DFT results

BePO2N (Cc) by HSE06 => theoretical band gap 7.95 eV
B2 lithium fluoride by r²SCAN => volume per atom 8.0 Å3/atom [expt.: LiF (Fm-3m): volume 8.17 Å³/atom (diffraction)]
zinc titanium nitride (Pmc21) by r²SCAN => volume per atom 11.9 Å3/atom
MgSn2F6 (R3) by rev-vdW-DF2 => volume per atom 16.5 Å3/atom
La5TiBi3 (P63/mcm) by r²SCAN+rVV10 => volume per atom 31.6 Å3/atom
tetragonal double perovskite Sr2CoIrO6 by r²SCAN => volume per atom 12.0 Å3/atom
SrCdOsO5 (C2/c) by r²SCAN => largest atomic magnetic moment 0.77 μB, magnetization 0.00 T, E(lowest non-FM order) − E(FM) -51.8 meV per magnetic atom
BAsO3 (R3) by r²SCAN => magnetic moment 0.00 μB/atom
KCoMn2O6 (P63/mcm) by r²SCAN => largest atomic magnetic moment 2.52 μB, magnetization 0.00 T, E(lowest non-FM order) − E(FM) -14 meV per magnetic atom
K3Mg2F7 (I4/mmm) by DD-r²SCANH => energy by which the lowest direct gap exceeds the band gap with the DD-r2SCANH functional 0.19 eV
lithium metatitanate (C2/c) by DD-r²SCANH => energy by which the lowest direct gap exceeds the band gap with the DD-r2SCANH functional 0.05 eV
Heusler LiAg2In (Fm-3m) by PBE => ρ_calc 7.65 g/cm^3, energy above the lowest-energy combination of other phases -48 meV per atom, E_coh per atom 2.47 eV/atom, total DOS at the Fermi energy 0.29 per eV per atom